DFT results

Within WC, Cu2InAlO4 (space group P-3m1, no. 164) is found to have an electron effective mass m* of 0.49 m_e.

Au4In3Sn (space group Pmm2, no. 25) was studied in GGA-PBE, where its lattice parameter a equals 3.834 Å, its unit-cell parameter b equals 4.321 Å, its c equals 10.68 Å, its volumetric mass density equals 11.74 g/cc, its average nearest-neighbor distance ⟨dNN⟩ equals 2.835 Å and its minimum first-shell distance around Sn equals 2.838 Å.

Nb2CN (space group Pmm2, no. 25) was studied in r²SCAN, where its N(E) within ~0.2 eV of EF equals 0.525 states/eV per atom and its mean magnitude of the group velocity on the Fermi surface equals 3.783 10⁵ m/s.

Within GGA-PBEsol, LiAgTa2O6 (space group R32, no. 155) (-1.5% equibiaxial strain in (0001)) is found to have a computed min. direct gap of 1.897 eV.

Within GGA-PBEsol, PtTiSi2 (space group Pmn21, no. 31) is found to have an atomic volume of 15.1 Å3/atom.

Within MACE-MPA-0 (machine-learned potential), Fe2NiB3 (space group Cmcm, no. 63) (-4.5% equibiaxial strain in (001)) is found to have an E_strain of 32.58 meV per atom and a mean in-plane stress σ∥ (positive = tensile) of -16.25 GPa.

Within GGA-PBEsol, Heusler VMn2Al (space group Fm-3m) (remark: doubtful) is found to have a magnetic moment per atom of 0.49 μB per atom. When it is measured, the saturation moment per atom is 0.485 μB (L21, 5 K).

Within r²SCAN, SrHgCl3 (space group R3c, no. 161) is found to have an atomic volume of 31.4 Å3/atom.

Within revPBE+D3(BJ)+SOC, AgAl (space group P-6m2) (+1.6% biaxial strain in the (0001) plane) is found to have a N(E) within ~0.2 eV of EF of 0.247 states/eV per atom and a mean magnitude of the group velocity on the Fermi surface of 9.559 10⁵ m/s.

ScAl3O6 (space group Cm, no. 8) was studied in GGA-PBE, where its minimum first-shell distance around Al equals 1.772 Å and its largest Al–ligand distance in the first coordination shell equals 2.160 Å.

Ge3Si (space group P-4m2) was studied in DFT-LDA, where its θD^el equals 414.9 K.

Within GGA-PBE, ordered Mg0.75Zn0.25O (space group P4/mmm, no. 123) (under uniaxial strain of -2.4% in the [001] direction) is found to have a static relative permittivity of 13.9.

Within GGA-PBE, ordered Ga0.5Al1.5O3 (space group R-3, no. 148) is found to have an atomic volume of 9.0 Å3/atom.

Within r²SCAN, 10H-ZnS is found to have an atomic volume of 19.6 Å3/atom. In the lab, it shows a volume of 19.76 Å³/atom (10-layer polytype, diffraction).

Within GGA-PBE, WTiSi2 (space group Imm2, no. 44) (under uniaxial strain of -0.5% in the [001] direction) is found to have a N(E) within ~0.2 eV of EF of 0.354 states/eV per atom and a mean magnitude of the group velocity on the Fermi surface of 5.382 10⁵ m/s.

Within SevenNet-0+D3(BJ) (machine-learned potential), P-AuBr (-1.6% equibiaxial strain in (001)) is found to have an E_strain of 1.771 meV per atom and a mean in-plane stress σ∥ (positive = tensile) of -0.696 GPa.

Within SevenNet-0 (machine-learned potential), Sc2Te2Se (space group I-4m2, no. 119) is found to have an atomic volume of 30.4 Å3/atom.

Within GGA-PBEsol, Cu3Mn (space group Pmmm) (+3% biaxial strain in the (001) plane) is found to have a lattice parameter a of 2.580 Å, a unit-cell parameter b of 3.786 Å, a c of 5.018 Å, a volumetric mass density of 8.319 g/cc, an average nearest-neighbor distance ⟨dNN⟩ of 2.492 Å and a minimum first-shell distance around Mn of 2.509 Å.

SiO2 (space group P6222, no. 180) was studied in GGA-PBEsol, where its computed min. direct gap equals 5.718 eV. In experiments on SiO2 (P42/mnm), the optical gap is 8.75 eV (single crystal, 290 K, optical absorption threshold).

Within GGA-PBE, rhombohedral perovskite BiAlO3 (at a pressure of 5 GPa) is found to have an atomic volume of 11.1 Å3/atom.

Within PET-OMAD-S (machine-learned potential), Ga2Al2N3Sb (space group Pm, no. 6) is found to have a G_Hill of 34.07 GPa, a Young's modulus (Voigt–Reuss–Hill average) of 88.59 GPa, a Poisson's ratio (Voigt–Reuss–Hill average) of 0.300, an aggregate compressional wave velocity VP of 4.970 km/s, a transverse sound velocity vt of the polycrystalline aggregate of 2.656 km/s and a θD^el of 355.4 K.

HfNi2Sb (space group P63/mmc, no. 194) (+1.5% equibiaxial strain in (11-20)) was studied in MACE-MPA-0 (machine-learned potential), where its E_strain equals 4.568 meV per atom and its mean in-plane stress σ∥ (positive = tensile) equals 2.938 GPa.

Ga3TeSe2 (space group Cm, no. 8) was studied in MACE-MPA-0+D3(BJ) (machine-learned potential) (remark: without LO-TO splitting), where its highest phonon wavenumber at q = 0 (without LO–TO splitting) equals 277 cm⁻¹.

SnTe2O6 (space group Pa-3) was studied in optB86b-vdW, where its computed min. direct gap equals 3.263 eV.

Within GGA-PBE, Y3Ti3Al2C2 (space group P4mm, no. 99) (+3% equibiaxial strain in (100)) is found to have an atomic volume of 19.6 Å3/atom.

Within HSE06@PBE, GeSiO4 (space group I-4m2) (on the lattice of SnSiO4) is found to have a computed energy gap of 3.46 eV.

Within MACE-MPA-0 (machine-learned potential), Zn2GaAl3O8 (space group Cm, no. 8) (remark: without LO-TO splitting) is found to have a highest phonon wavenumber at q = 0 (without LO–TO splitting) of 798 cm⁻¹.

Within DFT-LDA, MnSbTe3 (space group C2/m, no. 12) is found to have an atomic volume of 28.2 Å3/atom.

Ta2O5 (space group Pbam, no. 55) (+1.2% equibiaxial strain in (010)) was studied in DFT-LDA, where its largest Ta–ligand distance in the first coordination shell equals 2.020 Å and its (010) out-of-plane strain equals -0.796 %.

cubic Cs3AlF6 (space group Fm-3m) (+2% uniaxial strain along [111], other dimensions held) was studied in GGA-PBEsol, where its static relative permittivity equals 14.0.

HfSnGe2O8 (space group I-4, no. 82) (under uniaxial strain of +0.8% in the [001] direction) was studied in SevenNet-l3i5 (machine-learned potential), where its E_strain equals 0.370 meV per atom and its uniaxial stress (+ tensile, − compressive) equals 1.378 GPa.

Bi3SbO7 (space group P-1) was studied in GGA-PBEsol (remark: doubtful: it includes the strain energy of another functional's geometry), where its formation energy from the elements equals -1.33 eV/atom.